DFT results

## BaW3N6 (space group P63/m)
r2SCAN results
volume: 15.5 Å³/atom

## SiS2 (silicon disulfide) (space group Fdd2, #43)
PBE results
volume: 26.8 Å³/atom
lab value: SiS2 (I-42d): volume = 21.34 Å³/atom (diffraction)

## RbAlI4 (space group P4_2/nmc, #137)
optB86b-vdW results
volume: 47.8 Å³/atom

## LaI3 (lanthanum iodide) (space group P-6, #174)
r2SCAN results
volume: 50.8 Å³/atom

## Ba4MnNbO9 (space group P2, #3)
r²SCAN+U results
volume: 16.3 Å³/atom

## H4P3O2Cl7 (space group P1, #1)
r²SCAN+D4 results
volume: 22.3 Å³/atom

## CeNiCl6 (space group R-3)
r²SCAN+U results
volume: 25.3 Å³/atom

## Pd6As2Se11 (space group P1, #1)
r2SCAN results
volume: 25.9 Å³/atom

## CrN (chromium nitride) (space group I4/mmm, #139)
r2SCAN results
volume: 13.0 Å³/atom
lab value: CrN (Fm-3m): volume = 8.92 Å³/atom (diffraction)

## Sr4Be3Ge3F2 (space group R3m, #160)
r2SCAN results
volume: 20.6 Å³/atom

## tetragonal CsAuBr3 perovskite
r2SCAN results
volume: 34.9 Å³/atom

## LiTiO2 (space group I41/a)
r²SCAN+U results
volume: 9.5 Å³/atom